Calculated properties

At the DFT-PBEsol level, a cubic Laves phase Cr<sub>2</sub>Zr(331) slab (spin-unpolarized) shows a work function Φ of 3.69 eV.
According to DFT-HSE06, BaO<sub>2</sub>Sr (R-3m, #166) has a calculated minimum direct energy gap of 4.00 eV.
At the DFT-r2SCAN level, O<sub>4</sub>SnW (I4<sub>1</sub>/a, #88) shows an average volume per atom of 14.4 A^3/atom. As measured, O4SnW (Pnna) has a volume of 13.65 Å³/atom (diffraction).
At the DFT-r2SCAN level, the (10-17) surface of Fe4CoGe2 (R-3m) shows a surface energy σ of 1.56 J m⁻².
According to r²SCAN+rVV10, N<sub>2</sub>SbTa (R-3m, #166) has a magnetic moment per atom of 0.00 μ_B/atom.
According to DFT-r2SCAN, La<sub>4</sub>O<sub>27</sub>Ti<sub>2</sub>W<sub>7</sub> (P321, #150) has a formation energy from the elements of -2.82 eV/atom.
At the DFT-r2SCAN level, PdAu3H (P3m1) shows an rms electron velocity at the Fermi level of 12.07 10⁵ m/s, an a-axis plasma energy ħω_p of 8.28 eV, a plasma frequency along the b axis of 8.28 eV and an ω<sub>p</sub>,c of 7.10 eV.
At the DFT-PBEsol level, COsRe<sub>2</sub> (P-6m2, #187) shows a volumetric mass density of 19.81 g/cm³, an energy relative to competing phases of 27 meV per atom and a density of states at the Fermi level of 0.39 per eV per atom.
According to DFT-HSE06, Ba3Be4Si4B4O21 (Pmn21) has a calculated minimum direct energy gap of 7.82 eV.
At the DFT-r2SCAN level, CaH<sub>6</sub>NaNi<sub>2</sub> (Fm-3m, #225) shows a volumetric mass density of 3.79 g/cm³, an E<sub>coh</sub> of 3.04 eV/atom and a density of states at the Fermi level of 0.128 per eV per atom.
At the r²SCAN+rVV10 level, As<sub>2</sub>CuGa<sub>3</sub>Te<sub>2</sub> (P-4m2, #115) shows an incompressibility of 66 GPa.
According to HSE06+D3, AgBeAuGeTe4 (I-4) has a formation energy from the elements of -0.13 eV/atom.